In experiments on unstrained Cu2ZnSiS4 (Pmn21), the volume is 18.26 Å³/atom (296 K, diffraction).
Q: What does PBEsol give for Cu2ZnSiS4 (Pc) (-3% biaxial strain in the (001) plane)?
A: The atomic volume is 17.0 Å3/atom.

Task: estimate the PET-OMat-S (machine-learned potential) result for Zr4Pt2NiPd (P1) (67% unlike-species pairs, P1 ordering).
Answer: ΔE_f -0.85 eV per atom

Task: estimate the PBEsol result for Pd2Al (P63/mmc).
Answer: atomic volume 14.3 Å3/atom

Task: estimate the r²SCAN+rVV10 result for InGaAl5P7 (R3m) ((0001)-plane biaxial strain: +1%).
Answer: electron band mass 0.34 m_0

Q: What does PET-OMat-S (machine-learned potential) give for V4ZnC2As (P-6m2)?
A: The atomic volume is 12.1 Å3/atom.

Task: estimate the r²SCAN result for Mn2Co4SiGe (P4/mmm).
Answer: atomic volume 11.2 Å3/atom

Task: estimate the PBEsol result for Cu3VSSe3 (R3m).
Answer: lowest zone-center optical phonon frequency (negative if imaginary) 76.30 1/cm, one-third of the trace of the high-frequency dielectric tensor 8.562 and polarization-averaged long-wavelength refractive index 2.926

Task: estimate the HSE06 result for SrEu3Mg4 (P4/mmm).
Answer: lowest zone-center optical phonon frequency (negative if imaginary) 35.75 1/cm

Q: What does PBEsol give for NbAuMg (P63/mmc)?
A: The computed bandgap is 0.00 eV.

Q: What does HSE06 give for CeAs5 (P21/m)?
A: The DOS near E_F (about ±0.4 eV) is 0.163 states/eV per atom, the spin polarization near the Fermi level is 5.91 % and the largest single-site spin moment (m_max) is 0.974 Bohr magnetons.

Q: What does SevenNet-0 (machine-learned potential) give for Be2ZnSe2Te (I-4m2)?
A: The Voigt–Reuss–Hill shear modulus is 27.10 GPa, the Hill Young's modulus E_H is 71.81 GPa, the C11 is 110.2 GPa, the C12 is 40.78 GPa, the C13 is 55.24 GPa and the C33 is 92.35 GPa.

Q: What does r²SCAN+D3(BJ) give for C31H16Br2N9 (P-1) (at 1.5 GPa) (remark: doubtful: the gap is so narrow that the bands may be crossed or inverted)?
A: The computed bandgap is 0.06 eV.